Measurements on unstrained PbHfO3 (perovskite, Pbam) find a band gap of 3.4 eV (optical measurement). WC predicts that PbHfO3 in R3m (-2.25% biaxial strain in (0001), no Poisson relaxation) has a computed energy band gap of 2.90 eV. PET-OMAD-S (machine-learned potential) predicts that MgZn2SeTe2 in P3m1 (remark: without LO-TO splitting) has a highest Γ-point phonon frequency of 303 cm-1. As measured, unstrained Ni2CuSn (Fm-3m) has a volume of 13.05 Å³/atom (diffraction). r2SCAN+rVV10 predicts that Ni2CuSn in I4/mmm ((001) biaxial strain, ε = +1%) has a V/N of 12.8 Å³ per atom. DFT-PBEsol predicts that Ta4FeCo in I422 has a density of states within about 0.2 eV of the Fermi energy of 1.006 states/eV per atom. DFT-r2SCAN gives Na2LiInBr2Cl4 in P1 (uniaxial ε_[100] = +1.6%, ε_⊥ = 0) an average nearest-neighbor distance of 2.602 Å, a minimum first-shell coordination distance d_min of Br of 2.635 Å and a distance from Br to its farthest first-shell neighbor of 3.081 Å. DFT-PBEsol predicts that Ti6AuAs2 in P-62m has a density of states within about 0.2 eV of the Fermi energy of 0.703 states/eV per atom, a G_VRH of 74.03 GPa, a polycrystalline Young's modulus (Hill) of 190.4 GPa, a c11 of 253.9 GPa, a c12 of 111.2 GPa and a c13 of 104.0 GPa. DFT-PBEsol gives B2PSb in R3m (+1.5% uniaxial strain along [0001]) a lowest Γ-point phonon frequency excluding acoustic modes (imaginary reported as negative) of 81.61 cm-1, an isotropic average of the lattice thermal conductivity tensor at 300 K of 107.9 W/(m·K), a phonon thermal conductivity perpendicular to the c-axis at 300 K of 140.9 W/(m·K) and an average lattice thermal conductivity of the isotopically pure crystal at 300 K of 128.9 W/(m·K). DFT-HSE06 predicts that AuSn2Sb in R3m has a computed energy band gap of 0.00 eV. DFT-HSE06 gives NbPt in P4/mmm (with the lattice vectors of NbRh) (remark: without LO-TO splitting) a highest Γ-point phonon frequency of 230 cm-1. DFT-HSE06 predicts that Hg2C2P3N in P2_1 has an electron band mass of 0.45 mₑ. SevenNet-l3i5 (machine-learned potential) gives Zr3Sc3Ru2Pd4 in I4/mmm ((110) biaxial strain, ε = +0.8%) (remark: without LO-TO splitting) a highest Γ-point phonon frequency of 231 cm-1. GLLB-SC gives MgCN2 in R-3m a computed energy band gap of 6.30 eV. DFT-HSE06 gives LiIn2SbTe2 in I-4m2 ((110) biaxial strain, ε = -1.5%) a V/N of 33.3 Å³ per atom. rev-vdW-DF2 predicts that Zn5STe4 in R3m has an orientationally averaged effective hole mass (harmonic average) of 0.178 mₑ. DFT-PBEsol predicts that Zr2TiPd2In3 in Amm2 has a magnetic moment of 0.03 Bohr magnetons per atom. WC predicts that Zr2TiZn in P4/mmm (remark: without LO-TO splitting) has a highest Γ-point phonon frequency of 240 cm-1.